{"compound": "rhombohedral TiTaC2", "space_group": "R-3m, #166", "system": "sulfur-on-carbon substitution (S_C), 12.5% S substitution", "method": "GGA-PBEsol", "a-axis lattice constant [Å]": 3.152, "c-axis length [Å]": 15.40, "average distance from the impurity site to the 6 nearest atoms [Å]": 2.376, "per-atom volume change ΔV/V0 [%]": 5.549}
{"compound": "trigonal TaNb2C3", "space_group": "P-3m1, #164", "system": "molybdenum-on-niobium substitution (Mo_Nb), substitution level 1/8", "method": "GGA-PBEsol", "a-axis lattice constant [Å]": 3.138, "c-axis length [Å]": 7.688, "average distance from the impurity site to the 6 nearest atoms [Å]": 2.217, "per-atom volume change ΔV/V0 [%]": -0.623}
{"compound": "monoclinic In6As5Sb", "space_group": "Pm, #6", "system": "germanium-on-arsenic substitution (Ge_As) (site 4 of 5), substitution level 1/10", "method": "r²SCAN", "a-axis lattice constant [Å]": 7.569, "unit-cell edge length b [Å]": 4.362, "c-axis length [Å]": 10.75, "average distance from the impurity site to the 4 nearest atoms [Å]": 2.611, "per-atom volume change ΔV/V0 [%]": -0.122}
{"compound": "rhombohedral InBAsBi", "space_group": "R3m, #160", "method": "r²SCAN", "a-axis lattice constant [Å]": 4.095, "c-axis length [Å]": 20.44}
{"compound": "Li2GaPTe", "space_group": "P4/mmm", "method": "GGA-PBE", "a-axis lattice constant [Å]": 3.622, "c-axis length [Å]": 7.802}
{"compound": "orthorhombic ordered GaP0.5As0.5", "space_group": "Pmn2_1, #31", "method": "r²SCAN", "a-axis lattice constant [Å]": 3.929, "unit-cell edge length b [Å]": 7.861, "c-axis length [Å]": 5.556}
{"compound": "monoclinic Zr2NiZnAl2", "space_group": "C2/m, #12", "method": "GGA-PBEsol", "a-axis lattice constant [Å]": 9.912, "unit-cell edge length b [Å]": 3.801, "c-axis length [Å]": 5.251, "density ρ [g/cc]": 6.054, "mean nearest-neighbour (NN) spacing [Å]": 2.555, "interaxial angle β in the conventional cell [degrees]": 91.94}
{"compound": "tetragonal In2Fe2CSe", "space_group": "P4mm, #99", "method": "GGA-PBEsol", "a-axis lattice constant [Å]": 3.572, "c-axis length [Å]": 8.139}
{"compound": "orthorhombic In3P2As", "space_group": "Imm2, #44", "method": "r²SCAN", "a-axis lattice constant [Å]": 4.225, "unit-cell edge length b [Å]": 12.67, "c-axis length [Å]": 5.970}
{"compound": "fluorite-type CoSi2", "lab value": "a = 5.37 Å (CaF2 type), density = 4.94 g/cm³ (cubic, theoretical density)", "method": "GGA-PBEsol", "a-axis lattice constant [Å]": 5.311, "density ρ [g/cc]": 5.105, "mean nearest-neighbour (NN) spacing [Å]": 2.300, "minimum atomic pair distance r_min [Å]": 2.300}
{"compound": "rhombohedral Bi2Te3", "space_group": "R-3m, #166", "lab value": "a = 4.389, c = 30.483 Å (rhombohedral layered, single crystal, hexagonal setting, X-ray diffraction), density = 7.73 g/cm³ (tetradymite)", "method": "PBE+D3(BJ)", "a-axis lattice constant [Å]": 4.387, "c-axis length [Å]": 30.26, "density ρ [g/cc]": 7.908, "mean nearest-neighbour (NN) spacing [Å]": 3.104, "avg. interlayer spacing [Å]": 10.09}
{"compound": "TlBiTe2", "space_group": "R-3m", "lab value": "a = 4.526, c = 23.116 Å (CsCl2I type), density = 8.06 g/cm³ (rhombohedral, experimental density)", "method": "GGA-PBEsol", "a-axis lattice constant [Å]": 4.500, "c-axis length [Å]": 23.09, "density ρ [g/cc]": 8.226, "mean nearest-neighbour (NN) spacing [Å]": 3.188, "minimum atomic pair distance r_min [Å]": 3.140}
{"compound": "monoclinic AlAsN2O", "space_group": "Cc, #9", "system": "cadmium-on-aluminum substitution (Cd_Al), substitution level 1/6", "method": "GGA-PBEsol", "a-axis lattice constant [Å]": 9.526, "unit-cell edge length b [Å]": 5.844, "c-axis length [Å]": 5.090, "average distance from the impurity site to the 4 nearest atoms [Å]": 2.140, "per-atom volume change ΔV/V0 [%]": 3.017}
{"compound": "trigonal Cd3SSeTe", "space_group": "P3m1, #156", "system": "antimony-on-tellurium substitution (Sb_Te), -1.5% biaxial strain in the (0001) plane (indexed on the ordered cell), 1 in 4", "method": "GGA-PBEsol", "a-axis lattice constant [Å]": 4.270, "c-axis length [Å]": 10.86, "average distance from the impurity site to the 4 nearest atoms [Å]": 2.738, "per-atom volume change ΔV/V0 [%]": 0.469}
{"compound": "monoclinic Ga3Al2As4Sb", "space_group": "Cm, #8", "method": "GGA-PBEsol", "a-axis lattice constant [Å]": 7.080, "unit-cell edge length b [Å]": 4.091, "c-axis length [Å]": 16.89}
{"compound": "Zn3STe2", "space_group": "P3m1", "system": "Sb substituting for S (site 2 of 2), 25% Sb", "method": "GGA-PBEsol", "a-axis lattice constant [Å]": 4.135, "c-axis length [Å]": 20.66, "average distance from the impurity site to the 4 nearest atoms [Å]": 2.616, "per-atom volume change ΔV/V0 [%]": 2.587}